Computed values

cadmium telluride (CdTe), uniaxial strain ε = +3.6% along [001] / PET-OMat-S+D3(BJ) (machine-learned potential) / volume: 34.9 Å³/atom [measured: unstrained CdTe (F-43m): volume = 34.01 Å³/atom (diffraction)]
Ag2SeBr6 (space group Fm-3m) / r2SCAN meta-GGA (remark: without LO-TO splitting) / highest phonon wavenumber at q = 0 (without LO–TO splitting): 227 1/cm
C2Ge3PbSi4 (space group R3m) / rev-vdW-DF2 / formation energy from the elements: 0.33 eV atom⁻¹
potassium barium cobalt oxide (KBaCoO3) (space group Cmce) / r2SCAN meta-GGA / magnetic moment: 0.00 Bohr magnetons per atom
hafnium zirconium tin selenide (HfZrSn2Se8), ultrathin sheet, uniaxial strain εxx = +2.4%, x ∥ shortest lattice vector / DFT-LDA / E_vac − EF: 6.02 eV
gallium aluminum indium nitride (Ga3AlIn2N6) (space group P31m) / GGA-PBEsol / cell length a: 5.692 Å / c: 5.333 Å / ρ_calc: 6.101 g/cm³ / mean NN distance: 1.950 Å
CuFeSeTe (space group Pmm2), under biaxial strain of +1.6% in the (001) plane / rev-vdW-DF2 / magnetic moment: 0.00 Bohr magnetons per atom
C4GeSi3Sn2 (space group R3m), under 4.5 GPa / revTPSS / electronic density of states near the Fermi level (within about 0.2 eV): 0.198 states/eV per atom
cadmium oxide (CdO), ultrathin sheet, ε_biax = +1.2% in plane / GGA-PBE / mean NN distance: 2.266 Å / thickness excluding van der Waals radii: 0.006 Å / minimum first-shell coordination distance d_min of Cd: 2.266 Å / longest Cd–neighbour distance in the first coordination sphere: 2.266 Å
Se2Te2TiZr (space group Pm) / PBE+D3(BJ) / average distance from the Zr site to its 6 nearest neighbors: 2.766 Å
Sc4InN5 (space group C2/m), +0.8% uniaxial strain along [001] / GGA-PBEsol / energy difference ΔE with respect to the unstrained lattice: 0.784 meV/atom / uniaxial normal stress (compression negative): 2.945 GPa
Bi2Ge2SSeTe3 (space group Cm) / MACE-MPA-0 (machine-learned potential) / volume: 30.9 Å³/atom
Cd2ISb (space group R-3m), same cell size and shape as Cd2AsI / GGA-PBE / mean NN distance: 2.965 Å / average distance from the Sb site to its 6 nearest neighbors: 2.892 Å
O4SiZr (space group Cmmm), same cell size and shape as ZrGeO4 / GW (G₀W₀@PBE) / calculated smallest direct gap: 2.924 eV
MoSeTe (space group P-6m2) / DFT-LDA (remark: doubtful) / hole effective mass (harmonic mean over directions): 1.000 m_0
GeSi2 (space group C2/m), under biaxial strain of -1.5% in the (001) plane / Tersoff (force field) / energy difference ΔE with respect to the unstrained lattice: 5.129 meV/atom / mean in-plane stress (negative in compression): -2.664 GPa
AlB2-type NbB2 (space group P6/mmm) / GGA-PBEsol / compression modulus: 303 GPa
Mg-Tl-In compound Mg2TlIn (space group F-43m) / r2SCAN meta-GGA / cell length a: 7.351 Å / ρ_calc: 6.150 g/cm³ / mean NN distance: 3.183 Å
CCaN2 (space group R-3m), under biaxial strain of -0.5% in the (0001) plane / GGA-PBEsol / c: 14.82 Å / ρ_calc: 2.341 g/cm³ / mean NN distance: 1.536 Å / minimum first-shell coordination distance d_min of C: 1.234 Å / longest C–neighbour distance in the first coordination sphere: 1.234 Å / strain perpendicular to the (0001) plane: 0.269 % [measured: unstrained CCaN2 (R-3m): a = 3.701, c = 14.714 Å (diffraction); unstrained CCaN2 (trigonal, R-3m): density = 2.29 g/cm³ (293 K)]
indium aluminum gallium arsenide (In3AlGaAs5) (space group Cm), uniaxial strain ε = +0.5% along [010] / GGA-PBEsol / volume: 25.9 Å³/atom
barium osmium aluminum oxide (Ba2OsAlO6) (space group Fm-3m) / MACE-MPA-0 (machine-learned potential) (remark: not the ground state) / volume: 12.8 Å³/atom
Rh (space group Fm-3m) / GGA-PBE / electronic density of states near the Fermi level (within about 0.2 eV): 1.383 states/eV per atom / mean Fermi velocity ⟨vF⟩: 5.806 10⁵ m/s / modulus of rigidity (Hill average): 148.2 GPa / Young's modulus (Voigt–Reuss–Hill average): 371.9 GPa / second-order elastic constant C11: 401.6 GPa / second-order elastic constant C12: 178.1 GPa [measured: shear modulus = 150 GPa (fcc, 293 K), Young's modulus = 379 GPa (fcc, 293 K), C11 = 413 GPa (fcc, 300 K), C12 = 194 GPa (fcc, 300 K)]
Cd2As2O7 (space group C2/m), on the lattice of Zn2As2O7 / GGA-PBEsol / me*: 0.31 m_0
Cu2PbTiSe4 (space group I-4) / PET-OMat-S+D3(BJ) (machine-learned potential) / formation energy from the elements: -0.42 eV atom⁻¹